Computed values

Task: estimate the SevenNet-0 (machine-learned potential) result for Sc₂Ag₄Cu₂B in I4/mmm (remark: without LO-TO splitting).
Answer: ω_max(Γ) 463 1/cm

Task: estimate the DFT-LDA result for Y₃Co₂Ga in P4/mmm ((001) plane strained biaxially by -1.5%).
Answer: calculated bandgap energy 0.00 eV

Q: What does GGA-PBEsol give for CaYAg2Ge2 in P-3m1?
A: The volumetric mass density is 6.460 g/cm3, the avg. NN distance rNN is 2.759 angstrom, the a is 4.460 angstrom, the unit cell dimension c is 7.310 angstrom and the mean bond length between the Ag site and its 3 nearest neighbours is 2.579 angstrom.

Task: estimate the SevenNet-0 (machine-learned potential) result for LaAgPt₂Zn₂ in Cccm.
Answer: ΔEf -0.65 eV/atom

Q: What does r2SCAN+rVV10 give for Ti2MoZr6N3 in C2/m (-2% uniaxial strain along [010])?
A: The calculated bandgap energy is 0.00 eV.

Q: What does PET-OMAD-S (machine-learned potential) give for TiRu2IrAl2 in Cmmm?
A: The bulk elastic modulus is 214 GPa.

Q: What does PBEsol+DMFT give for TiGeSi in C2/c?
A: The largest long-lived d-shell local moment in the paramagnetic state is 0.074 μ_B, the maximum short-time (τ = 0) d-shell moment is 1.636 μ_B and the m*/m_band is 1.104.

Q: What does HSE give for Ag₆AsPS₈ in Pm?
A: The volume is 22.5 Å³/atom.

Q: What does mBEEF give for Hf₂TaSn in Ama2?
A: The volume is 19.8 Å³/atom.

Q: What does MS2 give for CaMgGa₃ in I-4m2 (keeping the CaZnGa₃ lattice)?
A: The calculated bandgap energy is 0.00 eV.

Q: What does DFT-LDA give for SnPb₃O₈ in Pm (remark: doubtful: it includes the strain energy of another functional's geometry)?
A: The energy relative to the composition-weighted average of PbO₂ and SnO₂ in their Pnma forms is 9.675 meV per atom.

Experimentally, YNiC2 (Cm) has a Debye temperature of 620 K (polycrystal, calorimetric, relaxation calorimetry).
Q: What does GGA-PBEsol give for YNiC₂ in Amm2?
A: The S-wave velocity of the polycrystalline material is 4.170 km s⁻¹ and the Debye temperature from elastic constants is 604.7 K.

Q: What does rVV10 give for InGaI6 in C2?
A: The hole effective mass (harmonic mean over directions) is 1.096 mₑ, the Hill-averaged shear modulus GH is 7.83 GPa, the E_VRH is 20.28 GPa and the νH is 0.295.

Q: What does HSE12 give for Pt₃Sn₂Pb in R32?
A: The electronic density of states near the Fermi level (within about 0.4 eV) is 0.309 states/eV per atom.

Task: estimate the optB88-vdW result for YTaN2 in P63/mmc.
Answer: volume 12.2 Å³/atom

Q: What does mTASK give for K₄AuHCl₂ in P2/m?
A: The calculated bandgap energy is 5.24 eV.